Simulation summary

When CsKBe₂O₃ [C2/m] is calculated with r2SCAN+rVV10, the calculated band gap is 2.39 eV.
When ThRu₄B₄ [P4₂/n] (spin polarization neglected) is calculated with r2SCAN, the calculated band gap is 0.00 eV.
We ran r2SCAN+rVV10 on RbV₂S₂F [P4/mmm] and found that its calculated band gap is 1.69 eV.
When Ag₂BaSnSe₄ [I222] is calculated with HSE06, the calculated band gap is 0.87 eV. Experiment gives it a band gap of 1.42 eV (298 K, diffuse reflectance).
When BeSiO₃ [R3̄m] is calculated with r2SCAN, the calculated band gap is 6.57 eV.
When BiRhS [P2₁3] is calculated with HSE06, the calculated band gap is 0.94 eV.
When ordered NaGe₀.₅Si₀.₅ [C2/c] is calculated with HSE06, the calculated band gap is 1.38 eV.
When Ca₃Al₆(BO₃)₈ [R3] is calculated with DD-r2SCANH, the calculated band gap is 9.39 eV.
We ran HSE06 on K₃Li₂Be₆F₁₇ [R3̄] and found that its calculated band gap is 8.50 eV.
When La2FeReO8 [I-4] is calculated with r2SCAN+U, the calculated band gap is 1.54 eV.
We ran PBE on TlCdCl₃ [Pnma] and found that its calculated band gap is 3.28 eV.
We ran r2SCAN0 on NaCaBe2F7 [Pna21] and found that its calculated band gap is 11.09 eV.
We ran HSE06 on FrCuNpTe₃ [P2₁/m] and found that its calculated band gap is 0.00 eV.
When BaNiS₂ [I2₁2₁2₁] is calculated with HSE06, the calculated band gap is 2.31 eV.
We ran HSE06 on La₂LuScO₆ [P2₁/c] and found that its calculated band gap is 6.14 eV.
We ran r2SCAN on Li2OsNbO6 [Pnn2] and found that its calculated band gap is 1.31 eV.